Crystal & Symmetry & System & experiment & Theory & Atomic volume [Å^3/atom] \\
\hline
Zr2Fe & I4/mcm & uniaxial strain ∥ [100]: +1% & unstrained Zr2Fe (I4/mcm): volume = 19.01 Å³/atom (diffraction) & DFT-PBEsol & 18.0 \\
Mg2SSe & P3m1 & - & - & PET-OMAD-S (machine-learned potential) & 24.3 \\
strontium zirconate (SrZrO3) & P4mm & at p = 5 GPa & SrZrO3 (Pnma) at ambient pressure: volume = 13.79 Å³/atom (diffraction) & DFT-PBE & 14.0 \\
CsGaOSe & Pmm2 & - & - & r2SCAN+D4 & 25.2 \\
ZrTi2Nb2N5 & R3m & uniaxial strain ∥ [0001]: -2.4% & - & DFT-PBEsol & 10.2 \\
ordered W0.5Mo0.5SeTe & P-6m2 & (0001) plane strained biaxially by -0.75% & - & PET-OMat-S+D3(BJ) (machine-learned potential) & 21.7 \\
MnFeCoSn & F-43m & uniaxial strain ∥ [110]: -0.75% & - & PET-OMat-S (machine-learned potential) & 13.2 \\
CoPdNi6 & P4/mmm & - & - & DFT-r2SCAN & 11.2 \\